Calculated properties

We ran PBEsol+D3 on BBr3 (P63/m) (at 4 GPa) (remark: without LO-TO splitting) and found that its highest-frequency Γ mode without LO–TO splitting is 804 cm-1.

When Zr2ZnN (Cmcm) is calculated with optB88-vdW, the calculated band gap is 0.00 eV.

We ran WC on chalcopyrite CuInS2 (I-42d) and found that its formation enthalpy is -0.52 eV per atom. Measurements on it find a formation enthalpy of -221.7 kJ/mol, or -0.5744 eV/atom.

When ordered Rb2PtSTe0.5Se0.5 (Cm) is calculated with PBEsol, the softest optical mode frequency at q = 0 (negative if unstable) is 44.20 cm-1.

We ran r2SCAN on Cu3Ir4Ge2 (copper iridium germanide) (P-3m1) and found that its softest optical mode frequency at q = 0 (negative if unstable) is 80.65 cm-1.

We ran PBEsol on RhAsS (Pca2_1) and found that its formation enthalpy is -0.72 eV per atom.

We ran r2SCAN on Nb4VCN4 (P-6m2) and found that its crystallographic density D_x is 7.726 g cm⁻³, its avg. NN distance r_NN is 2.185 Å, its unit-cell edge length a is 2.938 Å, its unit cell dimension c is 14.11 Å and its mean distance between the vanadium site and the 6 closest atoms is 2.131 Å.

We ran r2SCAN on Sc4PAsBi2 (P2/m) and found that its mean bond length at the Bi site for 6-fold coordination is 2.984 Å.

We ran r2SCAN on SrCu3O4 (strontium copper oxide) (Cmmm) (-1% uniaxial strain parallel to [010]) and found that its softest optical mode frequency at q = 0 (negative if unstable) is 121.8 cm-1.

When Zr2MgAl intermetallic (Cmmm) is calculated with WC (remark: doubtful), the mean Fermi speed is 3.130 10⁵ m/s.

We ran PBEsol on Li2PbGeS4 (I-42m) and found that its cell volume per atom is 20.3 Å³/atom.

We ran PBEsol on ordered KSe0.5S0.5 (P6_3mc) and found that its calculated band gap is 1.16 eV.

We ran Stillinger-Weber (force field) on ordered Cd0.25Zn0.75Se (R3m) (ε_biax = -1.2% in the (11-20) plane) and found that its softest optical mode frequency at q = 0 (negative if unstable) is 47.63 cm-1.

When MgRhAl intermetallic (P-62m) is calculated with PBEsol (remark: without LO-TO splitting), the highest-frequency Γ mode without LO–TO splitting is 380 cm-1.

We ran PBEsol on Ti3C2N (I4/mmm) (remark: without LO-TO splitting) and found that its highest-frequency Γ mode without LO–TO splitting is 654 cm-1.

We ran PET-OMat-S+D3(BJ) (machine-learned potential) on KAgRbIrH6 (F-43m) and found that its formation enthalpy is -0.08 eV per atom.

We ran PBEsol on AuB (gold boride) (P4/nmm) and found that its calculated band gap is 0.00 eV.

When AlRu (P4/mmm) is calculated with PBEsol+DMFT, the calculated band gap is 0.00 eV. Measurements on AlRu (Pm-3m) find a band gap of 0 eV (metallic, no gap).

When BaSrAl2Ga2O8 (P-3) is calculated with MACE-MPA-0 (machine-learned potential) (remark: doubtful: the cell and its end members may not have kept one structure), the mixing energy relative to BaSrAl4O8 and BaSrGa4O8 in the P-31m structure is -0.364 meV/atom.

We ran r2SCAN on ordered Cd0.5Zn0.5Se (P-4m2) (ε_biax = +2% in the (001) plane) and found that its unit-cell edge length a is 4.231 Å, its unit cell dimension c is 5.809 Å, its crystallographic density D_x is 5.361 g cm⁻³, its avg. NN distance r_NN is 2.529 Å, its minimum distance from Se to its nearest neighbors is 2.488 Å and its longest Se–neighbour distance in the first coordination sphere is 2.649 Å.

When NiAg2In intermetallic (I4/mmm) is calculated with PBEsol, the cell volume per atom is 15.9 Å³/atom.

We ran HISS on ScLa2Al2 intermetallic (Cmmm) and found that its DOS within ~0.2 eV of E_F is 0.517 states/eV per atom.

When ordered In0.5Al0.5Se (R3m) is calculated with PET-OMAD-S (machine-learned potential), the polycrystalline shear modulus in the Voigt-Reuss-Hill approximation is 25.44 GPa, the Young's modulus (Voigt–Reuss–Hill average) is 65.18 GPa, the elastic modulus C11 is 85.43 GPa, the elastic modulus C12 is 34.83 GPa, the elastic modulus C13 is 28.59 GPa and the elastic modulus C33 is 91.31 GPa.

We ran vdW-DF3-opt2 on Rb2AuBr (rubidium gold bromide) (Fm-3m) and found that its cell volume per atom is 34.1 Å³/atom.